Calculated properties

1. AlGaB₂Sb₃As (Pm): DFT-HSE06 ΔEf 0.12 eV atom⁻¹
2. Rb2LiAlF6 (Fm-3m): DFT-PBEsol V/N 13.1 Å^3/atom
3. MgZn₅Se₂Te₄ (P3m1): PET-OMAD-S (machine-learned potential) bulk elastic modulus 49 GPa
4. Zn₅S₃TeSe (P1): Stillinger-Weber (force field) bulk elastic modulus 82 GPa
5. Sc₃InGaN₅ (Imm2): DFT-HSE06 ΔEf -1.17 eV atom⁻¹
6. BeCd₃Te₄ (P3m1): SevenNet-0 (machine-learned potential) V/N 32.5 Å^3/atom
7. MgCdZn₂S₄ (P3m1): DFT-PBEsol ΔEf -0.91 eV atom⁻¹
8. LuGdO4 (Cm): SevenNet-0 (machine-learned potential) lowest zone-center optical phonon frequency (negative if imaginary) 88.07 cm-1
9. K₂AuH (R3̄m): DFT-HSE06 volumetric mass density 3.735 g/cc, ⟨dNN⟩ 3.052 angstrom, unit cell dimension a 4.338 angstrom, lattice parameter c 22.61 angstrom, mean bond length between the K site and its 6 nearest neighbours 3.143 angstrom
10. Cu₂Ni₄Sn₃Sb₃ (R32): PET-OMat-S (machine-learned potential) polycrystalline shear modulus in the Voigt-Reuss-Hill approximation 37.99 GPa, polycrystalline Young's modulus (Hill) 101.6 GPa, highest zone-center phonon frequency of the computed cell 255.6 cm-1, ΔE_mix vs. P6̄m2 Ni₂SnSb and P6̄m2 Cu₂SnSb -5.510 meV atom⁻¹, Poisson's ratio νH in the Hill approximation 0.337, polycrystalline longitudinal elastic wave velocity vl 4.297 km s⁻¹
11. La2AsSe (R-3m): DFT-PBEsol resistivity ρ at 300 K 17.9 micro-ohm cm
12. In₃GaP₂Sb₂ (Cm): DFT-HSE06 calculated band-gap energy 0.24 eV
13. B2 RuAl, -3% uniaxial strain along [111]: DFT-PBEsol V/N 13.0 Å^3/atom [experiment: unstrained RuAl (Pm-3m): volume = 13.39 Å³/atom (diffraction)]
14. TaO (R3̄m): DFT-PBEsol calculated band-gap energy 0.00 eV
15. InGa₃AsSb₃ (P3m1): DFT-r2SCAN lowest zone-center optical phonon frequency (negative if imaginary) 32.29 cm-1
16. Mg₃Sc₄Ti (P4/mmm): DFT-r2SCAN average DOS within approximately ±0.2 eV of the Fermi level 0.910 states/eV per atom
17. ordered AlP₀.₅Sb₀.₅ (R3m), +2.25% uniaxial strain along [0001]: vdW-DF2 V/N 27.0 Å^3/atom
18. CaCuAgIn (F4̄3m): DFT-PBEsol ΔEf -0.20 eV atom⁻¹
19. Sr2CaO3 (P-3m1), -1% biaxial strain in the (0001) plane: QSGW calculated band-gap energy 6.67 eV
20. B₂NP (I4̄2d), +2% uniaxial strain along [100], other dimensions held: DFT-r2SCAN strain energy 5.180 meV atom⁻¹, uniaxial stress σ (positive in tension) 9.975 GPa
21. CuAgZnSiSTe₃ (P1): DFT-HSE06 calculated band-gap energy 1.15 eV
22. W2Mo2Si7Ge (I4mm): r2SCAN+SOC V/N 13.6 Å^3/atom
23. BeCdGe₂As₄ (I4̄), +2% uniaxial strain along [001]: PET-OMat-S (machine-learned potential) (remark: without LO-TO splitting) ω_max(Γ) 461 cm-1
24. MgSiS3 (R-3): rVV10 elastic stiffness coefficient c13 38.14 GPa, elastic stiffness coefficient c33 133.7 GPa, elastic stiffness coefficient c44 31.98 GPa, Poisson's ratio νH in the Hill approximation 0.279